Calculated properties

DFT-r2SCAN predicts that Nb3N4 in I-43m has an enthalpy of formation of -1.04 eV per atom.
phonons alone in r²SCAN, at 300 K gives NiBeSi in Pnma an electronic mean free path ℓ at T = 300 K calculated with r²SCAN of 17.8 nm.
DFT-HSE06 gives IrBO3 in R-3c a theoretical minimum vertical gap between the valence and conduction bands of 3.61 eV, a theoretical Eg (with SOC) of 3.45 eV, a density of 9.14 g/cc and a formation energy with respect to competing phases of 33 meV per atom.
r²SCAN+rVV10 gives Sn2SbAs3 in P-3m1 a modulus of rigidity (G) of 39 GPa and a Young's modulus (Y) of 100 GPa.
r²SCAN+U predicts that Hg2Ni3WO8 in P4_332 has a density of 8.59 g/cc and a formation energy with respect to competing phases of 79 meV per atom.
r²SCAN+U gives WMo(BO3)2 in R-3 (temperature: 300) a relative weight of four-phonon processes in the scattering of heat-conducting phonons at 300 K (r2SCAN+U Boltzmann transport) of 3.0 % and a MFP above which phonons contribute half of κL at 300 K from the Boltzmann transport equation with r²SCAN+U of 107.3 nm.
r²SCAN+U gives K2BaCu2O3 in Amm2 a modulus of rigidity (G) of 21 GPa and a Young's modulus (Y) of 55 GPa.
Boltzmann equation in r²SCAN+U predicts that α-sodium ferrite (temperature: 300) has a mean fractional linewidth ⟨Γ/ω⟩ at T = 300 K from the r2SCAN+U phonon Boltzmann equation of 2.42 % and a relative contribution of phonon coherences to the lattice thermal conductivity at 300 K (BTE, r2SCAN+U) of 1.94 %.
r²SCAN+U+rVV10 gives Cu(BF4)F in P2_1/c a FM stabilisation energy against the most favourable competing order of -11 meV per magnetic atom.
r²SCAN+U predicts that RbCuO in Cmcm has a density of 3.91 g/cc and a formation energy with respect to competing phases of 7 meV per atom.
DFT-HSE06 predicts that MgPtO3 in R-3 has a mean atomic volume of 10.7 A^3/atom.
DFT-r2SCAN gives Mg4P10Te in F-43m a mean atomic volume of 24.0 A^3/atom.
r²SCAN+rVV10 predicts that BiCuSe2 in Fd-3m has an enthalpy of formation of -0.23 eV per atom. Experimentally, BiCuSe2 (phase not stated) has a formation enthalpy of -105.9 kJ/mol (298 K, EMF).
r²SCAN+U predicts that FeInF5 in C2/c has a min ω_opt(Γ) of 38 cm^-1.
DFT-r2SCAN gives a (211)-oriented surface of dihafnium nitride (Hf2N) in P4_2/mnm an electron work function of 3.37 eV.
DFT-r2SCAN predicts that KInSb3P in Pnma has a K0 of 25 GPa.
DFT-r2SCAN gives V2RuSi in Ama2 a magnetization M of 0.00 μB/atom.
DFT-r2SCAN predicts that Ba4Au2Sn21 in Fmm2 has a formation energy with respect to competing phases of 48 meV per atom and a DOS at EF of 0.35 per eV per atom.
r²SCAN+U gives TaMoO4 in Cmmm a magnetization M of 0.00 μB/atom.
DFT-HSE06 predicts that ZnAlAsSe in P3m1 has a theoretical electronic band gap of 1.87 eV.
DFT-r2SCAN gives diiron nitride (Fe2N) in P-3m1 a maximum on-site magnetic moment of 2.99 μB, a μ0M of 0.00 T, an unsigned degree of spin polarisation at EF of 0.00 % and a FM stabilisation energy against the most favourable competing order of -75 meV per magnetic atom. When Fe2N (Pbcn) is measured, the ordered moment is 0.06 μB (for Fe, average moment per Fe). When Fe2N (ζ, Pbcn) is measured, the saturation moment per atom is 0.033 μB.
Boltzmann equation in PET-MAD, on a structure that the potential relaxed and DFT didn't gives BaHfW2N6 in C2/c (temperature: 300) a relative coherence contribution to the lattice thermal conductivity at 300 K (BTE, machine-learned potential) of 4.54 %, a fractional four-phonon scattering rate Γ4/Γ_tot of heat-carrying phonons at 300 K from the Boltzmann transport equation (BTE) using an ML interatomic potential of 4.4 %, a cutoff MFP giving half of the total lattice thermal conductivity at 300 K by the BTE with a machine-learned force field of 56.2 nm, a MLIP lattice thermal conductivity in the a direction at 300 K from the phonon BTE of 5.69 W/m-K, a BTE-calculated LTC along the b axis at 300 K using a machine-learning force field (MLFF) of 4.75 W/m-K and a c-axis phonon thermal conductivity κph at T = 300 K (Boltzmann transport equation, MLFF) of 6.22 W/m-K.
r²SCAN+U gives Mn2Ge3O8 in C2/m a K0 of 165 GPa.
Boltzmann equation in PET-MAD, on a structure that the potential relaxed and DFT didn't gives LuCuO3 in Pnma (temperature: 300) a relative coherence contribution to the lattice thermal conductivity at 300 K (BTE, machine-learned potential) of 3.21 %, a fractional four-phonon scattering rate Γ4/Γ_tot of heat-carrying phonons at 300 K from the Boltzmann transport equation (BTE) using an ML interatomic potential of 4.6 %, a cutoff MFP giving half of the total lattice thermal conductivity at 300 K by the BTE with a machine-learned force field of 24.1 nm, a MLIP lattice thermal conductivity in the a direction at 300 K from the phonon BTE of 4.92 W/m-K, a BTE-calculated LTC along the b axis at 300 K using a machine-learning force field (MLFF) of 10.04 W/m-K and a c-axis phonon thermal conductivity κph at T = 300 K (Boltzmann transport equation, MLFF) of 9.34 W/m-K.